Simulation summary

hybrid DFT (HSE06) predicts that the (0 1 0) face of wolframite-type MgMoO<sub>4</sub> [P2/c] (11.4 Å thick film) has a surface energy per unit area of 0.42 J m-2. DFT (r2SCAN) gives the (11-20) surface of Zr2Sn [P63/mmc] (10.0 Å film) a surface energy per unit area of 1.40 J m-2. DFT (LDA) gives PtS<sub>2</sub> [P6<sub>3</sub>mc] a volume of 18.0 A^3/atom. When PtS2 (P-3m1) is measured, the volume is 18.26 Å³/atom (diffraction). PBEsol+DMFT gives Rh<sub>3</sub>NiGa<sub>2</sub> [P4/mmm] a largest persistent d-electron local moment in the paramagnet of 0.678 μ_B, an instantaneous d-shell moment (maximum over sites) of 1.197 μ_B and a mass enhancement m*/m of 1.942. DFT (r2SCAN) predicts that the (10-11) face of Nb<sub>6</sub>Cr<sub>7</sub> [R-3m] (4.2 Å thick film) has an E<sub>vac</sub> − E<sub>F</sub> of 3.64 eV. DD-RSH-CAM predicts that an As<sub>P</sub> center (site 1 of 2) in NaP<sub>2</sub>SbS<sub>6</sub> [P2<sub>1</sub>] (substituted fraction x = 1/8) has a calculated largest E<sub>g</sub> near the Fermi energy of 3.619 eV and a calculated occupied-unoccupied gap of 3.619 eV. DFT-PBEsol predicts that a neutral O interstitial in Na2SO3 [P-3] (36-atom cell) has a calculated largest E<sub>g</sub> near the Fermi energy of 4.978 eV and a calculated occupied-unoccupied gap of 4.978 eV. DFT (r2SCAN) gives half-Heusler ZrIrAs a volume of 19.1 A^3/atom. OFR2 predicts that a neutral Sb interstitial in LaPtSbO6 [P312] (54-atom cell) has a net magnetic moment of the simulation cell (spin only) of 1 μ_B and a maximum atom-resolved spin moment of 0.229 μ_B. DFT (r2SCAN) predicts that a (100)-oriented slab of Hf<sub>5</sub>In<sub>2</sub> (roughly 13 Å in thickness, a {211} face of the cubic parent, outermost hafnium substituted with scandium) has a near-Fermi-level density of states (DOS, window half-width ≈ 0.2 eV) of 1.009 states/eV per atom. DFT (r2SCAN) predicts that Y<sub>2</sub>MnSe<sub>4</sub> [Fd-3m] has a maximum atom-resolved spin moment of 4.389 μ_B. optB86b-vdW gives a Sb<sub>S</sub> center (site 5 of 5) in Cd<sub>4</sub>Zn<sub>2</sub>S<sub>5</sub>Te [P1] (substituted fraction x = 1/10) (remark: doubtful) a calculated largest E<sub>g</sub> near the Fermi energy of 0.208 eV. optB88-vdW predicts that Mg4NiZn [Fmmm] has a near-Fermi-level density of states (DOS, window half-width ≈ 0.4 eV) of 0.410 states/eV per atom. DFT (r2SCAN) predicts that ScPd<sub>2</sub>Cu [I4/mmm] has a ΔH<sub>f</sub> of -0.70 eV per atom. PET-OMat-S (machine-learned potential) predicts that Nb<sub>2</sub>V<sub>3</sub>Ru<sub>3</sub> [Cmmm] has a bulk modulus K of 222 GPa. r2SCAN+D3(BJ) predicts that a sheet of TaMo2S3Se3 [Cm] (1 layer) (remark: doubtful) has an E<sub>vac</sub> − E<sub>F</sub> of 5.68 eV. DFT-PBEsol predicts that a (110) film of NbMnCoGa (about 10 Å thick, with Fe for the outermost Co) has an E<sub>vac</sub> − E<sub>F</sub> of 4.59 eV. hybrid DFT (HSE06) predicts that the (0 1 0) face of SrCa<sub>4</sub>O<sub>5</sub> [C2/m] (5.1 Å thick film) has a calculated minimum direct band gap of 2.496 eV. HISS predicts that HfTi<sub>3</sub>Ni<sub>2</sub>Si<sub>4</sub> [Amm2] has a volume of 13.9 A^3/atom. DFT (r2SCAN) gives the (1 1 0) face of Y<sub>4</sub>ScCu<sub>5</sub> [P4/mmm] (7.2 Å thick film) an E<sub>vac</sub> − E<sub>F</sub> of 3.25 eV. DFT (LDA) gives a neutral Vac<sub>Ir</sub> center (site 1 of 2) in VCrIr<sub>6</sub> [P-6m2] (supercell size: 24 atoms) a near-Fermi-level density of states (DOS, window half-width ≈ 0.4 eV) of 0.721 states/eV per atom. hybrid DFT (HSE06) gives a W<sub>Nb</sub> center (site 1 of 5) in Nb<sub>14</sub>ZnSn [P4/mmm] (substituted fraction x = 1/28) a substitutional energy of -0.21 eV. AM05 predicts that a P<sub>C</sub> center in V<sub>3</sub>SiC [Cmcm] (substituted fraction x = 1/6) (remark: doubtful: it includes the strain energy of another functional's geometry) has a substitutional energy of 1.74 eV. BEEF-vdW gives Mg4IrRhSn2 [P-6m2] a near-Fermi-level density of states (DOS, window half-width ≈ 0.4 eV) of 0.389 states/eV per atom.